- Zr₅Ag [P4/mmm]: PET-OMat-S (machine-learned potential) (remark: without LO-TO splitting) highest optical phonon frequency at Γ 189 1/cm
- Cd₅S₄Se [R3̄m]: GGA-PBEsol (remark: without LO-TO splitting) highest optical phonon frequency at Γ 264 1/cm
- V3C [Cmcm]: PET-MAD-S 1.6 (machine-learned potential) (remark: without LO-TO splitting) highest optical phonon frequency at Γ 614 1/cm
- LaYBi [P4/nmm]: GGA-PBEsol (remark: without LO-TO splitting) highest optical phonon frequency at Γ 168 1/cm
- Ba₂PtAl [R3m]: GGA-PBEsol (remark: without LO-TO splitting) highest optical phonon frequency at Γ 275 1/cm
- SrMg₂PtGe [I4mm]: PET-MAD-S 1.6 (machine-learned potential) (remark: without LO-TO splitting) highest optical phonon frequency at Γ 280 1/cm
- NiCu₅Al₆ [Cmmm]: EAM (force field) (remark: doubtful: it relaxed to a cell whose proportions differ from the given one's by over 8%; without LO-TO splitting) highest optical phonon frequency at Γ 302 1/cm
- GaAlSe₃ [R3c]: GGA-PBEsol (remark: without LO-TO splitting) highest optical phonon frequency at Γ 309 1/cm
- HfTiBi [Pnma]: PET-OMAD-S (machine-learned potential) (remark: without LO-TO splitting) highest optical phonon frequency at Γ 293 1/cm
- Sc₂TiB₆ [P6/mmm]: MACE-MPA-0 (machine-learned potential) (remark: without LO-TO splitting) highest optical phonon frequency at Γ 825 1/cm
- strontium zinc oxide (SrZnO₂) [Pna2₁]: GGA-PBEsol (remark: without LO-TO splitting) highest optical phonon frequency at Γ 558 1/cm
- Zr₃Te [P4/mmm]: SevenNet-0 (machine-learned potential) (remark: without LO-TO splitting) highest optical phonon frequency at Γ 160 1/cm
- WMoGe₂ [P6̄m2]: GGA-PBEsol (remark: without LO-TO splitting) highest optical phonon frequency at Γ 301 1/cm
- strontium monofluorophosphate (SrPO₃F) [P2₁/c]: SevenNet-0 (machine-learned potential) (remark: without LO-TO splitting) highest optical phonon frequency at Γ 1139 1/cm; vs measured: highest zone-centre phonon = 1192 cm⁻¹ (powder, ATR infrared spectroscopy)
- Sn₃Se₂S₄ [P1̄]: PET-OMat-S+D3(BJ) (machine-learned potential) (remark: without LO-TO splitting) highest optical phonon frequency at Γ 317 1/cm
- SrB2C2 [I4/mcm]: GGA-PBEsol (remark: without LO-TO splitting) highest optical phonon frequency at Γ 1259 1/cm
- Ta4W3Mo4 [C2/m]: PET-OMAD-S (machine-learned potential) (remark: without LO-TO splitting) highest optical phonon frequency at Γ 230 1/cm
- FeCo4Ni2 [R3m]: MEAM (force field) (remark: without LO-TO splitting) highest optical phonon frequency at Γ 380 1/cm
- Ga₂Ge₂O₇ [C2/m]: SevenNet-0 (machine-learned potential) (remark: without LO-TO splitting) highest optical phonon frequency at Γ 1006 1/cm
- ScIn₃GaN₅ [R3m]: GGA-PBEsol (remark: without LO-TO splitting) highest optical phonon frequency at Γ 670 1/cm
- Y₃NiSn₅ [P6̄2m]: GGA-PBEsol (remark: without LO-TO splitting) highest optical phonon frequency at Γ 176 1/cm
- RhPtCu4 [P4/mmm]: GGA-PBEsol (remark: without LO-TO splitting) highest optical phonon frequency at Γ 258 1/cm
- CuAuSn [F4̄3m]: GGA-PBEsol (remark: without LO-TO splitting) highest optical phonon frequency at Γ 190 1/cm
- NiAgCu₅ [R3m]: EAM (force field) (remark: without LO-TO splitting) highest optical phonon frequency at Γ 267 1/cm
- Mg₆In₈Ga [R3̄]: PET-MAD-S 1.6 (machine-learned potential) (remark: without LO-TO splitting) highest optical phonon frequency at Γ 260 1/cm
- ZrCoGe [P4/nmm]: PET-OMat-S (machine-learned potential) (remark: without LO-TO splitting) highest optical phonon frequency at Γ 278 1/cm
- Zr₅S₂ [C2/c]: MACE-MPA-0 (machine-learned potential) (remark: doubtful: it relaxed to a cell whose proportions differ from the given one's by over 8%; without LO-TO splitting) highest optical phonon frequency at Γ 287 1/cm
- Ti₃TaSn₂ [P3̄m1]: SevenNet-l3i5 (machine-learned potential) (remark: without LO-TO splitting) highest optical phonon frequency at Γ 263 1/cm
- PdNi [P3m1]: GGA-PBEsol (remark: without LO-TO splitting) highest optical phonon frequency at Γ 284 1/cm
- PdTeO₃ [P2₁/m]: rVV10 (remark: without LO-TO splitting) highest optical phonon frequency at Γ 618 1/cm
- ScNi8P2 [C2/m]: GGA-PBEsol (remark: without LO-TO splitting) highest optical phonon frequency at Γ 459 1/cm
- ThPo₂Br₂ [C2/m]: PET-MAD-S 1.6 (machine-learned potential) (remark: without LO-TO splitting) highest optical phonon frequency at Γ 170 1/cm